## Ti3W3Au2 (R32)
r2SCAN+rVV10 results
volume: 16.0 Å³/atom

## InN (F-43m), -1.5% biaxial strain in the (110) plane
SevenNet-l3i5 (machine-learned potential) results
volume: 15.9 Å³/atom
measured: unstrained InN (P63mc): volume = 15.39 Å³/atom (diffraction)

## Pd4ZnGaP (P4/mmm)
PET-OMat-S (machine-learned potential) results
volume: 15.1 Å³/atom

## Zn2GeO4 (No. 65)
MACE-MPA-0 (machine-learned potential) results
volume: 11.0 Å³/atom
measured: Zn2GeO4 (R-3): volume = 13.41 Å³/atom (diffraction)

## Al3InSe4 (No. 221)
r2SCAN+SOC results
volume: 21.6 Å³/atom

## ScInN2 (No. 129)
r2SCAN+D3(BJ) results
volume: 11.9 Å³/atom

## Sc6Si2Te3Se (No. 5)
DFT-PBEsol results
remark: doubtful: it relaxed to a cell whose proportions differ from the given one's by over 8%
volume: 22.1 Å³/atom

## RuCuGa2 (No. 225)
DFT-r2SCAN results
volume: 13.4 Å³/atom

## Pd4Ni (No. 139), +2% uniaxial strain along [110]
DFT-r2SCAN results
volume: 14.2 Å³/atom

## Al2SbBi (I-42d)
PET-OMAD-S (machine-learned potential) results
volume: 30.5 Å³/atom

## rock-salt InAs (No. 225), +2% biaxial strain in the (001) plane
PET-OMat-S (machine-learned potential) results
volume: 24.5 Å³/atom
measured: unstrained InAs (F-43m): volume = 27.79 Å³/atom (diffraction)

## Sn3Ge2S10 (No. 164), -1.6% biaxial strain in the (0001) plane
DFT (LDA) results
volume: 20.3 Å³/atom

## BaZnGa2Mg (No. 119)
BEEF-vdW results
volume: 24.8 Å³/atom

## HfZr3Pt2 (No. 99)
r2SCAN+SOC results
volume: 19.7 Å³/atom

## Ta2AuAl (No. 139)
SevenNet-l3i5 (machine-learned potential) results
volume: 17.2 Å³/atom

## Nb2AlC (No. 160)
OFR2 results
volume: 14.4 Å³/atom

## Na7NbO6 (No. 146)
DFT-r2SCAN results
volume: 12.9 Å³/atom

## V2Sn (No. 139), at 9 GPa
MACE-MPA-0 (machine-learned potential) results
volume: 15.2 Å³/atom

## Ta2W2Ti (No. 12)
DFT-r2SCAN results
volume: 16.8 Å³/atom

## antifluorite Mg2Si
vdW-DF2 results
volume: 21.8 Å³/atom
measured: volume = 21.22 Å³/atom (diffraction)

## CaTlSeI (R3m)
r2SCAN+rVV10 results
volume: 33.4 Å³/atom

## A15 V3Au, -2.4% biaxial strain in the (001) plane
DFT-r2SCAN results
volume: 13.7 Å³/atom
measured: unstrained V3Au (Pm-3m): volume = 15.57 Å³/atom (diffraction)

## W3MoN4 (No. 187)
SOGGA11 results
volume: 10.1 Å³/atom

## H (No. 205)
HSE06+D3 results
remark: doubtful: two programs disagree under rVV10
volume: 10.6 Å³/atom